First-principles data

| Formula | Space group | System | Functional | Remark | Highest Γ-point phonon frequency [1/cm] | experiment |
|---|---|---|---|---|---|---|
| TiV2Ga3 | Cmmm, orthorhombic | uniaxial [010] strain of -2.4% | HSE06 | without LO-TO splitting | 320 | - |
| LaYV2O8 | I-4m2 | at 6 GPa | r2SCAN | without LO-TO splitting | 941 | - |
| Ba2TaS2Se2 | I4/mmm, tetragonal | - | HSE06 | without LO-TO splitting | 371 | - |
| K3CuC4N4 | R3c, rhombohedral | - | PBEsol | without LO-TO splitting | 2100 | highest zone-centre phonon = 2094 cm⁻¹ (polarized infrared spectroscopy) |
| Sc3Se2S2 | C2/m | +1% biaxial strain in the (001) plane | MACE-MPA-0 (machine-learned potential) | without LO-TO splitting | 273 | - |
| CoPt5 | P4/mmm, tetragonal | - | r2SCAN | without LO-TO splitting | 243 | - |
| Ca2CuO3 | Immm, orthorhombic | (100) biaxial strain, ε = -1% | CHGNet 0.3.0 (machine-learned potential) | without LO-TO splitting | 622 | unstrained Ca2CuO3 (Immm): highest zone-centre phonon = 670 cm⁻¹ (powder, FTIR transmission) |
| Al3PSb2 | P3m1, trigonal | uniaxial [0001] strain of -0.8% | r2SCAN | without LO-TO splitting | 442 | - |
| RbCl2 | I4/mmm, tetragonal | - | PBEsol+D4 | without LO-TO splitting | 357 | - |
| Na2In2Se3Te | C2, monoclinic | - | r2SCAN | without LO-TO splitting | 211 | - |
| FeRuRhGe | F-43m, cubic | - | HSE06 | without LO-TO splitting | 241 | - |
| MgY2Te4 | R-3m | on the lattice of MgBi2Te4 | BEEF-vdW | without LO-TO splitting | 216 | - |
| Co2FeSn | P4/mmm, tetragonal | - | PBEsol | without LO-TO splitting | 280 | - |
| CoAsTe | Pmn2_1, orthorhombic | - | r2SCAN | without LO-TO splitting | 281 | - |
| NbWRuC | P-6m2, hexagonal | - | SevenNet-l3i5 (machine-learned potential) | without LO-TO splitting | 527 | - |
| AgSn4 | I4/mmm, tetragonal | - | PET-OMat-S (machine-learned potential) | without LO-TO splitting | 107 | - |
| wolframite-type GaTaO4 | - | +2.4% equibiaxial strain in (001), other strain components zero | B3LYP | without LO-TO splitting | 783 | - |
| Pb3SnS4 | C2/m | +1.5% biaxial strain in the (001) plane, other dimensions held | r2SCAN | without LO-TO splitting | 227 | - |
| Y2NiAg | Amm2 | +4.5% shear strain between [001] and [100] | PBEsol | without LO-TO splitting | 189 | - |
| LiBiF4 | I41/amd | - | SevenNet-l3i5 (machine-learned potential) | without LO-TO splitting | 415 | - |
| Mg2Zn2SnPbO8 | C2/m, monoclinic | - | PBEsol | without LO-TO splitting | 602 | - |
| Mg3SnS4 | P4/mmm, tetragonal | - | PBEsol | without LO-TO splitting | 306 | - |
| CsLiGeF6 | P312, trigonal | - | PET-MAD-S 1.6 (machine-learned potential) | without LO-TO splitting | 604 | - |
| Sr2AuAs | R-3m | - | MACE-MPA-0 (machine-learned potential) | without LO-TO splitting | 137 | - |
| ScTiAu4Al2 | P4/mmm | - | LDA | without LO-TO splitting | 290 | - |
| ZrIn2Ga | I4/mmm | - | HSE06 | without LO-TO splitting | 193 | - |
| Ti2Se | P6_3/mmc, hexagonal | (0001) biaxial strain, ε = -3.6% | r2SCAN | without LO-TO splitting | 341 | - |
| ordered Sn0.1Ge0.3Si0.6 | Imm2, orthorhombic | (100) biaxial strain, ε = +1.5% | PBEsol | without LO-TO splitting | 458 | - |
| In2Al2P3As | Amm2 | - | PBEsol | without LO-TO splitting | 410 | - |
| WRu2Zn | Fm-3m, cubic | 7.5 GPa | r2SCAN | without LO-TO splitting | 261 | - |
| B2 LiPd | - | (111) biaxial strain, ε = +2% | r2SCAN | without LO-TO splitting | 390 | - |
| S | C222_1, orthorhombic | - | LDA | without LO-TO splitting | 551 | S (orthorhombic (rhombic), Fddd): highest zone-centre phonon = 473 cm⁻¹ (polycrystal, 300 K, Raman-active Ag internal mode, Raman scattering) |